Within PET-OMat-S+D3(BJ) (machine-learned potential), In3P2As [Cc] (+0.5% uniaxial strain along [001]) is found to have a volume of 26.6 A^3/atom. Within PET-MAD-S 1.6 (machine-learned potential), TiTaCAl [R3m] (-1.5% axial strain in the [11-20] direction) is found to have a volume of 13.9 A^3/atom. Within DFT (PBEsol), PbCuHfO4 [I4mm] is found to have a volume of 13.1 A^3/atom. Cd4AsPCl2 [Pm] (Pm order with 46% unlike pairs) was studied in DFT (PBEsol), where its volume equals 28.0 A^3/atom. In experiments on Nb5Si3 (I4/mcm) at ambient pressure, the volume is 15.91 Å³/atom (diffraction). Within PET-OMAD-S (machine-learned potential), hexagonal Nb5Si3 (pressurized to 8 GPa) is found to have a volume of 15.3 A^3/atom. Within DFT (PBEsol), NbZrGe2O8 [P-4m2] (pressurized to 1.5 GPa) is found to have a volume of 10.4 A^3/atom. NaPtCoF6 [P42nm] was studied in PBE+U, where its volume equals 13.4 A^3/atom. AuHgPb8 [C222] (+1.5% biaxial strain in the (010) plane) was studied in MACE-MPA-0 (machine-learned potential), where its volume equals 31.4 A^3/atom. Within DFT (PBE), SnGa2O4 [Ama2] is found to have a volume of 15.8 A^3/atom. In experiments on NbC (Fm-3m), the volume is 11.16 Å³/atom (diffraction). Within vdW-DF-cx, rock-salt NbC is found to have a volume of 11.1 A^3/atom. In the lab, TbNi2B2C (I4/mmm) shows a volume of 10.96 Å³/atom (diffraction). TbNi2B2C [I4/mmm] was studied in PET-OMat-S (machine-learned potential), where its volume equals 10.9 A^3/atom. Sn2BiSb3Te8 [Cm] was studied in rev-vdW-DF2, where its volume equals 33.0 A^3/atom. Within DFT (PBEsol), ordered Si0.75Sn0.25 [P-4m2] is found to have a volume of 23.2 A^3/atom. CdHg2Se3 [P3m1] was studied in Stillinger-Weber (force field), where its volume equals 28.0 A^3/atom. HfMoN2 [P63/mmc] (pressurized to 4 GPa) was studied in MACE-MPA-0 (machine-learned potential), where its volume equals 11.0 A^3/atom. Hf3Ti2NbN6 [Amm2] (+3% axial strain in the [100] direction) was studied in PET-MAD-S 1.6 (machine-learned potential), where its volume equals 11.2 A^3/atom.